Q: What does LAK give for Cs<sub>3</sub>Sb<sub>2</sub>I<sub>9</sub> [P-3m1, #164]?
A: The calculated E<sub>g</sub> is 1.62 eV.
Measurements on Cs3Sb2I9 (P-3m1) find a band gap of 2.05 eV (layered perovskite).

Q: What does PBE give for 1T-VSe<sub>2</sub> [P-3m1, #164]?
A: The calculated E<sub>g</sub> is 0.00 eV.

Task: estimate the QSGW result for chalcopyrite LiGaTe<sub>2</sub> (based on the r²SCAN-rVV10 crystal structure).
Answer: calculated E<sub>g</sub> 3.36 eV
In the lab, it shows a band gap of 2.31 eV (chalcopyrite).

Q: What does r2SCAN0 give for rhombohedral LaAlO3 [R-3c]?
A: The calculated E<sub>g</sub> is 6.42 eV.
In the lab, it shows a band gap of 5.6 eV (perovskite).

Task: estimate the B3LYP result for GdScS<sub>3</sub> [Pnma, #62] (at the r²SCAN equilibrium geometry).
Answer: calculated E<sub>g</sub> 3.19 eV
In experiments on it, the band gap is 2.1 eV (optical band gap).

Q: What does PBE0 give for CaC2-type BaC<sub>2</sub>?
A: The calculated E<sub>g</sub> is 3.60 eV.

Q: What does G0W0@HSE06 give for A-type Ce<sub>2</sub>O<sub>3</sub> (r2SCAN+U relaxed structure)?
A: The calculated E<sub>g</sub> is 2.56 eV.
Experiment gives Ce2O3 (P-3m1) a band gap of 2.4 eV (optical measurement).

Task: estimate the G0W0@r2SCAN result for spinel CdCr2S4 [Fd-3m] (on the r2SCAN structure).
Answer: calculated E<sub>g</sub> 1.92 eV
In experiments on CdCr2S4 (Fd-3m), the optical gap is 1.57 eV (spinel, absorption edge).

Task: estimate the optB88-vdW result for OsO4 [C2/c].
Answer: calculated E<sub>g</sub> 3.22 eV

Task: estimate the B3LYP result for alpha-CuN<sub>3</sub>.
Answer: calculated E<sub>g</sub> 4.05 eV
In experiments on CuN3 (I41/a), the band gap is 4.17 eV.

Q: What does LC-ωPBE give for Cs<sub>2</sub>Sb [Pnma, #62] (based on the r²SCAN-rVV10 crystal structure)?
A: The calculated E<sub>g</sub> is 5.00 eV.

Task: estimate the G0W0@HSE06 result for hexagonal La2O2S [P-3m1] (on the r2SCAN structure).
Answer: calculated E<sub>g</sub> 4.85 eV